We ran r2SCAN on Hg1 S2 Sn1 in R$\bar{3}$m (remark: without LO-TO splitting) and found that its highest Γ-point phonon frequency is 217 1/cm.
We ran AM05 on Al1 In2 N3 in I$\bar{4}$m2 and found that its calculated minimum vertical band gap is 0.522 eV.
When Ca1 S3 in Aea2 is calculated with r2SCAN, the lowest Γ-point phonon frequency excluding acoustic modes (imaginary reported as negative) is -47.49 1/cm.
When Mg2 O6 Si1 Sn1 in C2/m is calculated with r2SCAN, the electron band mass is 0.36 m_0.
When Ta6CN5 in Amm2 is calculated with r2SCAN+SOC, the V/N is 11.5 A^3/atom.
We ran HSE06+D3(BJ) on Nb1 S3 Se1 W1 in P3m1 and found that its V/N is 18.0 A^3/atom.
When CoRuAg in I4mm is calculated with TPSS, the calculated band gap is 0.00 eV.
When Al1 Pd2 Sr1 Ti1 in I$\bar{4}$m2 is calculated with LAK, the V/N is 21.4 A^3/atom.
When Bi2 Cs1 F7 in Cmmm (+0.75% strain applied along the [001] axis) is calculated with PBEsol, the lowest Γ-point phonon frequency excluding acoustic modes (imaginary reported as negative) is -38.26 1/cm.
When O4 Sn3 Zn1 in Pm is calculated with r2SCAN, the hole effective mass m$_h$* harmonically averaged over directions is 1.602 m_0.
We ran PBE0 on spinel CdIn$_2$O$_4$ (-1% strain applied along the [001] axis) and found that its V/N is 13.8 A^3/atom. In the lab, unstrained CdIn2O4 (Fd-3m) shows a volume of 13.75 Å³/atom (diffraction).
We ran SevenNet-l3i5 (machine-learned potential) on GaAl3BP5 in R3m (remark: without LO-TO splitting) and found that its highest Γ-point phonon frequency is 732 1/cm.
When orthorhombic OsB2 in Pmmn (-1% biaxial strain in the (001) plane) is calculated with TPSS, the density of states within about 0.2 eV of the Fermi energy is 0.197 states/eV per atom, the strain energy per atom is 4.209 meV per atom and the avg. in-plane stress (+ = tension) is -7.349 GPa.
When Cd1 Ga1 Sb1 Se1 in R3m (-3% isotropic strain within the (0001) plane) is calculated with HSE06, the ε$_⊥$ (normal to the (0001) plane) is 1.797 %.
We ran PBEsol on Ga1 O2 Se1 Y1 in P4mm (remark: without LO-TO splitting) and found that its highest Γ-point phonon frequency is 530 1/cm.
We ran r2SCAN+rVV10 on Ir5Pt3 in P4/mmm (on the lattice of Ir5Rh3) and found that its calculated band gap is 0.00 eV.
We ran PBEsol on Ca2 Ge1 Se4 Sn1 in P2/m (-1.5% isotropic strain within the (001) plane) and found that its V/N is 24.7 A^3/atom.
When O3 W1 in Pbcm is calculated with r2SCAN, the V/N is 14.0 A^3/atom. Measurements on O3 W1 (P21/c) find a volume of 13.22 Å³/atom (diffraction).
When Nb3Pd in P4/mmm is calculated with r2SCAN, the heat of formation is -0.11 eV atom⁻¹.
When Cu3 O4 Sr1 in Cmmm (uniaxially strained by -1.5% along [010], zero transverse strain) is calculated with PBEsol, the net spin moment is 0.04 μB per atom.
When Al3 Ga1 N4 in P3m1 (+2.4% strain applied along the [0001] axis) is calculated with r2SCAN, the a-axis lattice constant is 3.112 Å, the cell parameter along the c axis is 10.32 Å, the density is 3.967 g/cm^3, the mean NN distance is 1.906 Å, the shortest center-to-vertex distance in the Ga coordination polyhedron is 1.931 Å and the distance from Ga to its farthest first-shell neighbor is 1.994 Å.
When Pb2AlTaO6 in Fm-3m (at 1.5 GPa) is calculated with GAM, the lowest Γ-point phonon frequency excluding acoustic modes (imaginary reported as negative) is 29.02 1/cm.
When Ba1 Ga2 Te4 in P4/nbm is calculated with r2SCAN+D3(BJ)-ATM, the heat of formation is -0.94 eV atom⁻¹.
We ran PET-OMAD-S (machine-learned potential) on Pd1 Pt2 Zn3 Zr3 in P$\bar{6}$2m and found that its Hill shear modulus is 55.77 GPa, its Young's modulus (Voigt–Reuss–Hill average) is 148.2 GPa, its elastic modulus C$_{11}$ is 223.5 GPa, its elastic modulus C$_{12}$ is 116.6 GPa, its elastic modulus C$_{13}$ is 116.1 GPa and its elastic modulus C$_{33}$ is 166.5 GPa.
We ran MACE-MPA-0 (machine-learned potential) on Ni8 V1 in I4/mmm and found that its V/N is 11.1 A^3/atom.
When In1 O1 Sc2 in R$\bar{3}$m is calculated with HSE06, the calculated band gap is 0.00 eV.
When Be1 Br3 Cs1 in C2/m is calculated with PBEsol, the heat of formation is -1.52 eV atom⁻¹.
When ZrAuCu4 in P6/mmm is calculated with r2SCAN, the lowest Γ-point phonon frequency excluding acoustic modes (imaginary reported as negative) is 63.18 1/cm.
We ran r2SCAN+SOC on Nb3TaMo4 in P4/mmm and found that its V/N is 16.7 A^3/atom.
When ZrAl3-type Pd$_3$In (+2% isotropic strain within the (100) plane) is calculated with PBEsol, the lowest Γ-point phonon frequency excluding acoustic modes (imaginary reported as negative) is 89.73 1/cm.
When Au3 Ba1 Si1 in I4mm is calculated with TM, the V/N is 21.9 A^3/atom.
When 2H delafossite YCuO$_2$ is calculated with HSE06, the heat of formation is -2.59 eV atom⁻¹.